DFT results

Crystal; Symmetry; System; Theory; Remark; Result; measured
InS; I4/mcm; external pressure of 2 GPa; PET-OMat-S (machine-learned potential); -; V/N 24.5 A^3/atom; InS (Pnnm) at ambient pressure: volume 23.29 Å³/atom (diffraction)
α-CsCl; -; -; PBE; -; "a-axis length 4.204 Å; ρ_calc 3.763 g/cm^3; average nearest-neighbor distance 3.641 Å"; a = 4.118 Å (CsCl type), density 3.988 g/cm³ (single crystal, 298 K)
A15 V₃Co; -; under biaxial strain of -0.8% in the (001) plane; SevenNet-0 (machine-learned potential); -; "strain energy 0.907 meV/atom; direction-averaged in-plane stress σ_ip (positive for tension) -1.483 GPa"; -
rhombohedral KNbO₃; R3m; under biaxial strain of -1% in the (0001) plane; PBE; doubtful; electron effective mass m* 0.91 m_0; -